DFT results

Task: estimate the rev-vdW-DF2 result for Se [R-3m] (at 8 GPa).
Answer: atomic volume 20.8 Å³ per atom
In experiments on Se (P21/c) at ambient pressure, the volume is 29.25 Å³/atom (150 K, diffraction).

Q: What does CAM-B3LYP give for rhombohedral S2 Se1 Y2 [R3̄m] (constrained to the Bi₂S₂Se lattice)?
A: The calculated minimum direct band gap is 6.703 eV.

Q: What does r2SCAN meta-GGA give for rhombohedral Al6 Si5 [R3̄c] (uniaxial strain ∥ [0001]: +2%)?
A: The conduction-band effective mass is 0.24 m_e.

Q: What does r²SCAN+D3(BJ)-ATM+SOC give for Ti2HfMoC4 [C2/m] (+1.5% biaxial strain in the (001) plane)?
A: The near-Fermi-level density of states (DOS, window half-width ≈ 0.2 eV) is 0.325 states/eV per atom.

Task: estimate the r²SCAN+rVV10 result for ReSnTeS2Se [Cm].
Answer: E_form -0.34 eV/atom

Task: estimate the DFT-LDA result for tetragonal Ag1 Ca1 Pb2 [P4/nmm] (remark: doubtful).
Answer: near-Fermi-level density of states (DOS, window half-width ≈ 0.2 eV) 0.515 states/eV per atom

Q: What does DFT (PBEsol) give for tetragonal Al2 O1 Sc4 [I4/mmm]?
A: The atomic volume is 18.9 Å³ per atom.

Task: estimate the OFR2 result for monoclinic Co2 Hf3 Si4 [C2/m].
Answer: calculated band gap 0.00 eV

Task: estimate the r²SCAN+D3(BJ) result for triclinic C₄₈H₂₀I₄ [P1̄].
Answer: E_form 0.01 eV/atom

Q: What does r2SCAN meta-GGA give for hexagonal In1 N1 Zr2 [P6₃/mmc]?
A: The lattice constant a is 3.292 angstrom, the unit-cell parameter c is 14.90 angstrom, the ρ_calc is 7.390 g/cm3 and the average distance from each atom to its closest neighbor is 2.487 angstrom.
Measurements on In1 N1 Zr2 (P63/mmc) find a = 3.27, c = 14.83 Å (MAX phase) and a density of 7.53 g/cm³ (theoretical density from lattice parameters).

Q: What does HSE06+D3 give for orthorhombic Br1 I1 [Cmcm] ((001) in-plane biaxial strain of -2%)?
A: The calculated band gap is 2.23 eV.

Q: What does rVV10 give for cubic Fe1 Mn1 Pt1 Ti1 [F4̄3m]?
A: The elastic constant C12 is 156.0 GPa, the elastic constant C44 is 82.94 GPa, the maximum spin magnetic moment on a single atom is 3.357 Bohr magnetons, the magneto-crystalline anisotropy energy per atom (positive values indicate an easy axis) is 0.000 meV atom⁻¹, the volumetric magnetocrystalline anisotropy K_mc (positive for easy axis, negative for easy plane) is 0.000 MJ/m³ and the μ_orb of the most magnetic element is 0.038 Bohr magnetons.

Q: What does r2SCAN meta-GGA give for tetragonal Co1 Pt1 Si2 Sr2 [P4̄m2]?
A: The atomic volume is 23.9 Å³ per atom.

Task: estimate the rSCAN result for tetragonal Co3 Sb1 Sn2 [P4/mmm].
Answer: net spin moment 0.57 μB per atom

Task: estimate the DFT (PBEsol) result for Hf3ZrO8 [Amm2] (+3% biaxial strain in the (001) plane).
Answer: frequency of the lowest Γ-point optical mode (negative values denote imaginary frequencies) -70.31 cm^-1, mean high-frequency relative permittivity 5.331 and zero-frequency electronic refractive index (directional average) 2.309

Q: What does r²SCAN+rVV10 give for Pb5SiO8 [P-1] (remark: doubtful)?
A: The directional harmonic mean hole mass ⟨1/m_h*⟩⁻¹ is 1.089 m_e.

Task: estimate the HSE06+D3 result for trigonal Pt1 S8 Ti3 [P3̄m1].
Answer: ρ_calc 4.231 g/cm3, average distance from each atom to its closest neighbor 2.400 angstrom, lattice constant a 3.428 angstrom, unit-cell parameter c 22.96 angstrom and ⟨d_NN⟩ (Ti site, 6-fold coordination) 2.416 angstrom

Task: estimate the HSE06+D3(BJ) result for monoclinic C₂₈H₁₆N₂ [C2/c] (at p = 6 GPa).
Answer: calculated minimum direct band gap 2.034 eV

Q: What does HSE06 hybrid DFT give for tetragonal Hf6 Rh1 Ru1 [I4/mmm]?
A: The near-Fermi-level density of states (DOS, window half-width ≈ 0.2 eV) is 0.707 states/eV per atom, the Hill-averaged shear modulus G_H is 69.30 GPa, the polycrystalline Young's modulus (Hill) is 177.7 GPa, the elastic constant C11 is 225.7 GPa, the elastic constant C12 is 112.4 GPa and the elastic constant C13 is 94.66 GPa.

Q: What does HSE06 hybrid DFT give for rhombohedral cadmium indate [R3m]?
A: The E_form is -1.47 eV/atom.

Task: estimate the SevenNet-l3i5 (machine-learned potential) result for monoclinic Nb1 O8 Ru3 [C2/m] ((001) in-plane biaxial strain of -1%).
Answer: atomic volume 11.2 Å³ per atom

Q: What does DFT (PBEsol) give for Zn2CdTe3 [Cmc21]?
A: The E_form is -0.39 eV/atom.

Task: estimate the MACE-MPA-0 (machine-learned potential) result for tetragonal Ca2 Ge3 Li1 Pt4 [P4̄m2].
Answer: frequency of the lowest Γ-point optical mode (negative values denote imaginary frequencies) 40.19 cm^-1

Task: estimate the MVS result for K2HgSiTe4 [I-42m] (+1.5% uniaxial strain along [001]).
Answer: conduction-band effective mass 0.39 m_e